EuPd2Si2 (I4/mmm): calculated and measured properties

Highest zone-center phonon (calculated without LO-TO splitting)
- calculated, r2SCAN meta-GGA: 353 cm⁻¹
- calculated, r²SCAN+D3: 374 cm⁻¹
- calculated, PET-OMat, harmonic, on a structure that the potential relaxed and DFT didn't: 364 cm⁻¹
- calculated, BLYP: 297 cm⁻¹
- calculated, r²SCAN+D4: 364 cm⁻¹
- calculated, r²SCAN+rVV10: 367 cm⁻¹
- calculated, PBE0: 380 cm⁻¹
- calculated, vdW-DF2: 312 cm⁻¹
- calculated, DFT (PBE): 354 cm⁻¹
- calculated, HSE06 hybrid DFT: 331 cm⁻¹
- calculated, PBEsol, harmonic, on the crystal relaxed again in that: 378 cm⁻¹
- calculated, DFT (PBEsol): 374 cm⁻¹
- calculated, DFT-LDA: 385 cm⁻¹
- calculated, r²SCANh: 360 cm⁻¹
- expt.: 339 cm⁻¹ (tetragonal ThCr2Si2-type, single crystal, 300 K, Raman scattering)

Lattice constant c
- calculated, LAK: 9.975 Å
- calculated, r2SCAN meta-GGA: 9.949 Å
- calculated, rVV10: 9.997 Å
- calculated, vdW-DF2: 10.01 Å
- calculated, DFT (PBE): 10.02 Å
- calculated, PBE0: 9.884 Å
- calculated, r²SCAN0: 9.882 Å
- calculated, HSE06 hybrid DFT: 9.894 Å
- calculated, DFT-LDA: 9.877 Å
- calculated, r²SCANh: 9.9 Å
- calculated, r²SCAN+D4: 9.927 Å
- calculated, DFT (PBEsol): 9.95 Å
- calculated, HSEsol: 9.831 Å
- calculated, r²SCAN+D3: 9.907 Å
- expt.: 9.863 Å (300 K, powder X-ray diffraction)
- expt.: 9.88 Å (295 K, synchrotron powder X-ray diffraction)